Calculated properties

When undoped GaS (hexagonal, P63/mmc) is measured, the band gap is 2.59 eV (indirect).
Task: estimate the HSE06 hybrid DFT result for the point defect Sb_{Ga} in 2H-gallium(II) sulfide (1/16 substitution).
Answer: calculated largest spacing between adjacent energy levels near the Fermi level 1.427 eV and calculated HOMO-LUMO energy gap ΔEHL 1.427 eV

Q: What does r2SCAN+rVV10 give for the point defect Cd_{Al} (site 1 of 5) in rhombohedral ordered AlP0.2Sb0.8 (R3m, #160) (1/20 substitution)?
A: The calculated largest spacing between adjacent energy levels near the Fermi level is 1.000 eV and the calculated HOMO-LUMO energy gap ΔEHL is 0.000 eV.

Task: estimate the TASK result for the point defect Si_{N} (next to 2 Ga and 4 Sc) in orthorhombic ordered Sc0.75Ga0.25N (Cmmm, #65) (doped with 6.25% silicon).
Answer: calculated largest spacing between adjacent energy levels near the Fermi level 0.332 eV and calculated HOMO-LUMO energy gap ΔEHL 0.000 eV

In experiments on AgAlO2 (Pna21), the band gap is 2.83 eV.
Task: estimate the DD-RSH-CAM result for 2H-silver aluminate.
Answer: calculated largest spacing between adjacent energy levels near the Fermi level 3.617 eV and calculated HOMO-LUMO energy gap ΔEHL 3.617 eV

Q: What does HSE06+D3(BJ) give for Al substituting for Sn (site 2 of 3) in HfSn3S5Se3 (Pm) (1 in 9)?
A: The calculated largest spacing between adjacent energy levels near the Fermi level is 0.772 eV and the calculated HOMO-LUMO energy gap ΔEHL is 0.000 eV.

Q: What does r2SCAN+D4 give for the point defect Hg_{Cd} (site 6 of 7) in rhombohedral Cd7S2Te5 (R3m, #160) (1/21 substitution)?
A: The calculated largest spacing between adjacent energy levels near the Fermi level is 0.568 eV and the calculated HOMO-LUMO energy gap ΔEHL is 0.568 eV.

Task: estimate the r2SCAN+D3(BJ)-ATM result for TeOSe (P21/m).
Answer: calculated largest spacing between adjacent energy levels near the Fermi level 1.561 eV and calculated HOMO-LUMO energy gap ΔEHL 1.561 eV

Task: estimate the HSE06 hybrid DFT result for the point defect V_{Lu}^{0} (site 1 of 2) in rhombohedral Lu2O6ScY (R3, #146) (30-site supercell).
Answer: calculated largest spacing between adjacent energy levels near the Fermi level 4.113 eV, calculated HOMO-LUMO energy gap ΔEHL 0.737 eV, total magnetization of the cell 3 μB and largest atomic spin magnetic moment 0.909 μB

Task: estimate the r2SCAN+D4 result for the point defect As_{S} (next to 3 Cd and 1 Mg) in trigonal ordered Mg0.5Cd0.5S0.5Se0.5 (P3m1, #156) (1/8 substitution) (remark: doubtful: the moment doesn't fit the electron count, so bands are partly filled on this k-mesh).
Answer: calculated largest spacing between adjacent energy levels near the Fermi level 1.475 eV and calculated HOMO-LUMO energy gap ΔEHL 0.000 eV

Task: estimate the HSE06 hybrid DFT result for trigonal AgS2Y (P3m1, #156).
Answer: calculated largest spacing between adjacent energy levels near the Fermi level 3.152 eV and calculated HOMO-LUMO energy gap ΔEHL 3.152 eV

Q: What does HSE06 hybrid DFT give for orthorhombic MgO3V (Cmcm, #63)?
A: The calculated largest spacing between adjacent energy levels near the Fermi level is 4.044 eV, the calculated HOMO-LUMO energy gap ΔEHL is 4.044 eV and the largest atomic spin magnetic moment is 0.784 μB.

Q: What does r2SCAN meta-GGA give for Co substituting for Ta in Ba2LaTaO6 (R-3) (1 in 4)?
A: The calculated largest spacing between adjacent energy levels near the Fermi level is 1.238 eV and the calculated HOMO-LUMO energy gap ΔEHL is 0.600 eV.

Q: What does DD-r2SCANH give for the point defect V_{Bi}^{0} in triclinic AsBiNiO5 (P-1, #2) (32-site supercell) (remark: doubtful)?
A: The calculated largest spacing between adjacent energy levels near the Fermi level is 1.637 eV.

Task: estimate the rVV10 result for orthorhombic BaCl4Pd (Pbcn, #60).
Answer: calculated largest spacing between adjacent energy levels near the Fermi level 2.315 eV and calculated HOMO-LUMO energy gap ΔEHL 1.221 eV

Q: What does MS0 give for the point defect V_{O}^{0} in a sheet of CaClO (24-site supercell)?
A: The calculated largest spacing between adjacent energy levels near the Fermi level is 4.284 eV and the calculated HOMO-LUMO energy gap ΔEHL is 4.284 eV.

Q: What does DD-r2SCANH give for triclinic Br2I2Zr (P-1, #2)?
A: The calculated largest spacing between adjacent energy levels near the Fermi level is 3.753 eV and the calculated HOMO-LUMO energy gap ΔEHL is 3.753 eV.